We ran r2SCAN+rVV10 on NaIn4I5 (space group #166) and found that its mean atomic volume is 39.3 A^3/atom.
When Cs2BaPb2Te4 (space group C2/m) is calculated with HSE06 hybrid DFT, the mean atomic volume is 45.2 A^3/atom.
When Pb4Sn2Se5Te (space group #156) is calculated with MACE-MPA-0 (machine-learned potential), the mean atomic volume is 30.2 A^3/atom.
We ran PET-OMAD-S (machine-learned potential) on CaMgMo2N6 (space group #1) (-2% isotropic strain within the (010) plane) and found that its mean atomic volume is 13.5 A^3/atom.
Experimentally, Y2Si2O7 (C2/m) has a volume of 12.92 Å³/atom (280 K, diffraction). We ran DFT-LDA on β-Y2Si2O7 and found that its mean atomic volume is 12.6 A^3/atom.
We ran HISS on PtIr3Al4 (space group #229) and found that its mean atomic volume is 13.4 A^3/atom.
We ran MACE-MPA-0 (machine-learned potential) on CoNiAs (space group #216) and found that its mean atomic volume is 13.3 A^3/atom.
We ran PET-OMat-S (machine-learned potential) on Ba3PtO4 (space group #167) and found that its mean atomic volume is 20.1 A^3/atom.
When ZnHg2SSe2 (space group #156) (P = 3 GPa) is calculated with DFT (PBEsol), the mean atomic volume is 19.8 A^3/atom.
We ran r2SCAN+rVV10 on CoNi2Sn3 (space group #164) and found that its mean atomic volume is 15.3 A^3/atom.
When Zr4Pt4SnGeSi2 (space group #6) (-2.4% uniaxial deformation along [001]) is calculated with r2SCAN meta-GGA, the mean atomic volume is 19.6 A^3/atom.
When Sn2Ge2SeTe3 (space group #6) (+0.8% uniaxial deformation along [010]) is calculated with rev-vdW-DF2, the mean atomic volume is 29.0 A^3/atom.